Ag2B2SSe3(100) in C2, film thickness 9.0 Å by r2SCAN meta-GGA → surface energy σ 0.47 J m-2
Ga7Ag in Fm-3m, neutral interstitial H atom, Ag-rich environment, 32 atoms per supercell by r2SCAN meta-GGA (remark: doubtful: it includes the strain energy of another functional's geometry) → formation energy 0.76 eV
karrooite (MgTi2O5) in Cmcm, Ca substituting for Ti, 1 in 12 by DFT (PBEsol) → energy of substitution 6.14 eV
Ta2O5 in Cmmm, Pd substituting for Ta, 25% Pd by r2SCAN meta-GGA → total spin magnetic moment of the cell 1 μB, maximum local spin moment 0.287 μB
Sn2Ge3C(11-20) in P3m1, film thickness 7.9 Å by DFT (PBEsol) → electron work function 4.34 eV
In2Pd4LaSr9 in C2/m, well-separated dopants by vdW-DF-cx → density of states within about 0.4 eV of the Fermi energy 0.630 states/eV per atom
Fe3Pt4PdNi4 in Pm, neutral Pt-on-Ni antisite (next to 4 Fe, 2 Ni, 2 Pd and 4 Pt), 24-atom cell by HSE06 hybrid DFT → density of states within about 0.4 eV of the Fermi energy 0.285 states/eV per atom, spin polarization near the Fermi level -27.61 %, total spin magnetic moment of the cell 31.93 μB, maximum local spin moment 3.700 μB
SnGa3IrScY2Ge in Pm by r2SCAN meta-GGA → mean bond length at the Ge site for 9-fold coordination 2.889 Å, mean bond length at the Sn site for 9-fold coordination 2.973 Å
Ga3InN4 in Pmm2 by HSE06 hybrid DFT → theoretical max. energy gap near EF 2.047 eV, theoretical gap between the highest occupied and lowest unoccupied levels 2.047 eV [lab value: Ga3InN4 (alloy, P63mc): band gap = 2.55 eV (film, 105 nm, 295 K, optical transmission)]
W3SeS in Cmcm by OFR2 (remark: doubtful: it includes the strain energy of another functional's geometry) → mixing energy relative to W3S2 and W3Se2 in the I4/mmm structure 5.536 meV per atom
PdPt3Ba2Ge4 in P-4m2 by DFT-LDA → density of states within about 0.4 eV of the Fermi energy 0.542 states/eV per atom
lanthanum monoxide (LaO) in I-43m, (110) face, film thickness 10.5 Å by r2SCAN meta-GGA → mean NN distance 2.274 Å, separation of the film's two opposite outermost atomic planes 8.941 Å, minimum nearest-neighbour distance 2.169 Å
AlAg2Pd2 in I4/mmm, neutral Ag vacancy defect, 25-atom cell, chemical potentials of the pure elements by PET-OMat-S (machine-learned potential) → formation energy 0.92 eV
AlTi3P in Cmcm by DFT (PBEsol) → polycrystalline transverse sound velocity 3.584 km s⁻¹, ΘD (elastic) 470.3 K
CoY3Te in P2_1/m by DFT (PBEsol) → V/N 24.8 A^3/atom
AuPt2La2(100) in P4/mbm, film thickness 11.5 Å by HSE06 hybrid DFT (remark: doubtful) → density of states within about 0.2 eV of the Fermi energy 0.495 states/eV per atom
zinc molybdate (ZnMoO4) in P2_1/c by HSE06 hybrid DFT → theoretical max. energy gap near EF 5.964 eV, theoretical gap between the highest occupied and lowest unoccupied levels 5.964 eV [lab value: ZnMoO4 (wolframite, P2/c): band gap = 3.22 eV]
GaInPd2Ti2 in P-6m2, neutral In vacancy defect, 36-atom cell, chemical potentials of the pure elements by HSE06 hybrid DFT (remark: doubtful: it includes the strain energy of another functional's geometry) → formation energy 1.39 eV
ScY2Mg(110) in P4mm, film thickness 14.9 Å by HSE06 hybrid DFT → theoretical band gap 0.00 eV
Hg5CdTe6 in P31m by DFT (PBEsol) → formation energy -0.17 eV/atom
RhCuSrSb2 in P4/nmm by PBEsol+DMFT → theoretical band gap 0.00 eV
Ag3CuN4C4O4 in P-1 by HSE06+D3(BJ) → theoretical band gap 3.33 eV
CN, thin film exposing the (010) face, around 11 angstroms thick, outermost carbon swapped out for silicon by DFT (PBEsol) → mean NN distance 1.452 Å, thickness t measured between outermost atomic centres 9.874 Å, nearest-neighbour distance from a substitution site to the rest of the slab 1.670 Å
Al2Ca2Se5 in P-3m1, Se-site Te (6-fold site), 1/20 substitution by MN15-L → theoretical max. energy gap near EF 1.689 eV, theoretical gap between the highest occupied and lowest unoccupied levels 1.689 eV
dicalcium manganate (Ca2MnO4), thin film exposing the (010) face, ~14 Å thick, indexed on the ordered crystal's axes, outermost Ca replaced by Mg by DFT (PBEsol) → maximum local spin moment 2.598 μB
SnTi4N2O(11-20) in P-6m2, film thickness 6.1 Å by DFT-LDA → density of states within about 0.2 eV of the Fermi energy 0.722 states/eV per atom
AlNi4PdP in P4/mmm by PBEsol+DMFT → long-time d-shell moment in the paramagnet (maximum over sites) 0.022 μB, largest equal-time local magnetic moment of any d shell 0.983 μB
Cd12Gd3La in P-6m2 by HISS (remark: doubtful: it includes the strain energy of another functional's geometry) → mixing energy relative to GdCd3 and LaCd3 in the P63/mmc structure 5.348 meV per atom
Li2CuAsS4 in I-42m, Sb substituting for S, 1 in 20 by r2SCANh → theoretical max. energy gap near EF 1.274 eV, theoretical gap between the highest occupied and lowest unoccupied levels 1.274 eV, total spin magnetic moment of the cell 1 μB, maximum local spin moment 0.309 μB
Cd2BaCs2O4(010) in C2/m, film thickness 7.9 Å by DFT-LDA → ionization energy 3.56 eV
CsCl-type cobalt monosilicide in Pm-3m, Co-site W, 1/16 substitution by r2SCAN+rVV10 → density of states within about 0.4 eV of the Fermi energy 0.293 states/eV per atom, spin polarization near the Fermi level -18.43 %, total spin magnetic moment of the cell 12.67 μB, maximum local spin moment 0.993 μB
Zr2Hf3N4 in C2/m by r2SCAN meta-GGA → density of states within about 0.4 eV of the Fermi energy 0.373 states/eV per atom